Simulation summary

Compound, Space group, Method, ΔEf [eV atom⁻¹], expt.
monoclinic rubidium tantalate, -, r2SCAN, -2.85, -
SrPtP, P63/mmc, r2SCAN+rVV10, -1.23, -
bismuth sulfobromide, "C2/m, no. 12", r2SCAN+rVV10, -0.62, "BiSBr (Pnma): formation enthalpy -168 kJ/mol (give or take 0.02, at 298 K, from decomposition pressures)"
thallium metavanadate, "Pbcm, no. 57", r2SCAN, -2.10, -